With GGA-PBEsol, we obtain for the (100) facet of tetrapalladium sulfide [P-421c, no. 114] (10.2 Å film) an E_vac − EF of 4.89 eV. With GGA-PBE, we obtain for a (110) thin film of indium arsenide (about 9 Å thick, with P for the outermost As) a calculated energy band gap of 0.81 eV. Calculations on the (100) facet of titanium dioxide-II (6.8 Å film) with MACE-MPA-0 (machine-learned potential) yield an E_surf of 0.99 J m⁻². Experimentally, TiO2 (rutile, P42/mnm) has a mean surface energy of 2.2 J/m² (surface enthalpy). Calculations on the (100) surface of Pb2SSe [P4/nmm] (8.5 Å film) with r²SCAN yield a calculated energy band gap of 1.43 eV. Experiment gives bulk PbS0.5Se0.5 (alloy, Fm-3m) a band gap of 0.33 eV (300 K).